First-principles data

r2SCAN+D3(BJ) gives GaAlTeS (space group P3m1) a theoretical energy gap of 1.28 eV.

DFT-LDA gives MnPd2In (space group Fm-3m) (at 2.5 GPa) a theoretical energy gap of 0.00 eV.

GGA-PBEsol gives calcium titanium oxide (Ca6TiO8) (space group Fm-3m) a theoretical energy gap of 3.52 eV.

TM gives the Pt-Pd compound PtPd (space group I41/amd) a theoretical energy gap of 0.00 eV.

r2SCAN meta-GGA predicts that chalcopyrite AgGaSe2 (space group I-42d) (+2.4% [110] uniaxial strain, lateral dimensions fixed) has a theoretical energy gap of 0.79 eV. As measured, unstrained AgGaSe2 (I-42d) has a band gap of 1.83 eV.

DFT-LDA predicts that CsAgAsCl6 (space group C2) has a theoretical energy gap of 0.00 eV.

r2SCAN meta-GGA predicts that B2AsP (space group R3m) (superlattice with 1/1 periodicity) has a theoretical energy gap of 1.26 eV.

HLE17 gives 1T-TaSe2 (space group P-3m1) a theoretical energy gap of 0.00 eV. In the lab, TaSe2 (2H, P63/mmc) shows a band gap of 0 eV (a metal, no gap).

rVV10 gives ordered ZnSe0.75Te0.25 (space group Pmm2) ([100], [001] shear strain component = +1.8%) a theoretical energy gap of 0.87 eV.

DD-r2SCANH gives Sn3AsO4F3 (space group R3) (lattice fixed to that of Sn3PO4F3) a theoretical energy gap of 5.61 eV.

GGA-PBEsol gives V2MoO8 (space group Cmm2) (+1% uniaxial strain along [001]) a theoretical energy gap of 0.88 eV.

HSE06 hybrid DFT predicts that GeSi7 (space group Cm) (on the lattice of SnSi7) has a theoretical energy gap of 1.17 eV.

r2SCAN meta-GGA gives hexagonal Li3P (space group P63/mmc) a theoretical energy gap of 1.05 eV.

HSE06 hybrid DFT predicts that rock salt InN (space group Fm-3m) (under uniaxial strain of +3% in the [110] direction) has a theoretical energy gap of 0.83 eV. As measured, unstrained InN (P63mc) has a band gap of 0.7 eV (photoluminescence).

HSE06 hybrid DFT predicts that strontium calcium lead telluride (Sr2CaPbTe4) (space group P2/m) (under uniaxial strain of +0.5% in the [001] direction) has a theoretical energy gap of 2.77 eV.

LMBJ gives CdZn7Se2Te6 (space group Pmm2) (+0.8% biaxial strain in the (010) plane) a theoretical energy gap of 2.07 eV.

DFT-LDA gives Cd2Sn2AsBiSb2 (space group C2) (on the lattice of Zn2Sn2AsBiSb2) a theoretical energy gap of 0.00 eV.

PBE0 predicts that B2NP (space group P-4m2) (at 2 GPa) has a theoretical energy gap of 2.10 eV.

rev-vdW-DF2 gives the Sc-Hf compound ScHf4 (space group I4/m) a theoretical energy gap of 0.00 eV.

HSE06 hybrid DFT predicts that lanthanum titanium magnesium carbide (LaTi2MgC) (space group P4/mmm) has a theoretical energy gap of 0.00 eV.

HSE06 hybrid DFT gives the Ru-Al compound RuAl3 (space group P4/nmm) a theoretical energy gap of 0.00 eV.

HSE06 hybrid DFT predicts that MoPt2-type VPt2 (-1% (001) biaxial strain) has a theoretical energy gap of 0.00 eV.

optB86b-vdW gives K2AuBr2Cl2 (space group Cmmm) a theoretical energy gap of 0.00 eV.

HSE06 hybrid DFT gives L12 Ag3In (under uniaxial strain of -0.5% in the [111] direction) a theoretical energy gap of 0.00 eV.

HSE06 hybrid DFT gives silver gold aluminum oxide (AgAuAl2O4) (space group P-6m2) a theoretical energy gap of 1.41 eV.

vdW-DF-cx predicts that TlIn3H4Se4 (space group P1) (lattice fixed to that of TlIn3H4S4) has a theoretical energy gap of 1.58 eV.

HSE06 hybrid DFT gives molybdenum oxide (MoO2) (space group P42/mnm) (lattice fixed to that of VO2) a theoretical energy gap of 0.00 eV.

HSE06 hybrid DFT gives molybdenum ruthenium iridium oxide (MoRuIrO6) (space group P3m1) (+1% biaxial strain parallel to (0001), zero out-of-plane strain) a theoretical energy gap of 0.00 eV.

DFT-LDA gives Ba3Se2Te (space group P-3m1) (on the lattice of Pb3Se2Te) a theoretical energy gap of 0.85 eV.

DSH predicts that CdZnS2 (space group P3m1) has a theoretical energy gap of 2.92 eV.

SCAN predicts that Ge2STe (space group Cm) (+0.5% biaxial strain in the (100) plane) has a theoretical energy gap of 0.49 eV.

HSE06 hybrid DFT predicts that WTiMo2C4 (space group Pmm2) has a theoretical energy gap of 0.00 eV.